First-principles data

| Compound | Space group | Method | Volume [Å³ per atom] | experiment |
|---|---|---|---|---|
| Ba2BC2N2(CN) | P2_1/m | r2SCAN meta-GGA | 19.1 | - |
| V2CrB2P2 | P6_3/mmc | r2SCAN meta-GGA | 10.5 | - |
| PdBi | I4_1/a | r2SCAN meta-GGA | 21.5 | PdBi (P63/mmc): volume = 22.04 Å³/atom (diffraction) |
| CsNbS3 | P6_3mc | r²SCAN+rVV10 | 27.6 | - |
| Ag2Hg3I8 | P-42m | r²SCAN+D4 | 40.7 | - |
| Y4MnFe3O12 | P-1 | r2SCAN meta-GGA | 11.2 | - |
| ReMn2B6 | Cmcm | GGA-PBE | 8.2 | - |
| Y3O4Cl | Cmcm | HSE06 hybrid DFT | 16.9 | - |
| K2TiS3 | C2/c | r²SCAN+rVV10 | 25.9 | - |
| Th4UC5 | I4/m | r2SCAN meta-GGA | 18.5 | - |
| Cs2HgGe4 | Pmmn | r²SCAN+rVV10 | 34.1 | - |
| Na5IO6 | C2/m | GGA-PBE | 12.9 | - |
| Ir2Sn | Pnma | GGA-PBE | 16.4 | - |
| NiNbCl6 | P312 | r²SCAN+U | 26.0 | - |
| KTlSe2 | I4/mcm | r2SCAN meta-GGA | 29.6 | - |
| Sr3Ta2O8 | R-3m | HSE06 hybrid DFT | 15.9 | - |
| Y(OH)F2 | Pna2_1 | GGA-PBE | 11.3 | - |
| Y3Ni3Sb2Te | Imm2 | GGA-PBE | 21.5 | - |
| BiReO4(TeO3) | Pmn2_1 | r2SCAN meta-GGA | 17.7 | - |
| NaSrRuTcO6 | P2_1 | r2SCAN meta-GGA | 11.6 | - |
| Li11Bi2I5 | R3m | r²SCAN+rVV10 | 27.9 | - |
| ordered Cs0.8K0.2F | I4/m | r2SCAN meta-GGA | 25.5 | - |
| Cs2MnFeAs2 | P-4m2 | r²SCAN+rVV10 | 27.2 | - |
| Sr2CdBr6 | R-3m | r2SCAN meta-GGA | 35.6 | - |